Calculated properties

[rev-vdW-DF2] Si₂C₃ [#160]: cell volume per atom = 9.8 Å^3/atom
[DFT-PBEsol] Mg₃La₃Pt₂Pd [#189]: formation energy from the elements = -0.79 eV per atom
[PET-MAD-S 1.6 (machine-learned potential)] Al₅BNP₃As₂ [#6], +1% biaxial strain in the (100) plane: strain energy Es = 2.087 meV per atom, avg. in-plane stress (+ = tension) = 1.877 GPa
[DFT (r2SCAN)] BaCo2Ga2 [I4/mmm]: near-Fermi-level density of states (DOS, window half-width ≈ 0.2 eV) = 0.457 states/eV per atom
[rev-vdW-DF2] SnSSe [P63mc], +3% biaxial strain in the (0001) plane: calculated minimum direct band gap = 0.466 eV
[DFT (r2SCAN)] chalcopyrite silver thioaluminate [#122], at 1 GPa: calculated electronic band gap = 2.56 eV; vs observed: AgAlS2 (I-42d) at ambient pressure: band gap 3.13 eV (single crystal, room-temperature gap)
[DFT-PBEsol] YMnRuGe₂ [#119]: formation energy from the elements = -0.61 eV per atom
[DFT (r2SCAN)] caesium lead bromide [#127], -2% uniaxial strain along [001]: cell volume per atom = 40.5 Å^3/atom; vs observed: unstrained CsPbBr3 (Pnma): volume 39.66 Å³/atom (293 K, diffraction)
[SevenNet-0 (machine-learned potential)] Mn2AlGa [P4/mmm]: cell volume per atom = 13.2 Å^3/atom
[HISS+SOC] Ti₂PtSiGe [#26]: calculated electronic band gap = 0.00 eV
[DFT-PBEsol] AgNi₃Cu₂ [#164]: cell volume per atom = 11.7 Å^3/atom
[r2SCAN+rVV10] WSiC₂ [#160], +0.8% uniaxial strain along [1-100]: near-Fermi-level density of states (DOS, window half-width ≈ 0.2 eV) = 0.390 states/eV per atom, average Fermi velocity = 3.495 10⁵ m/s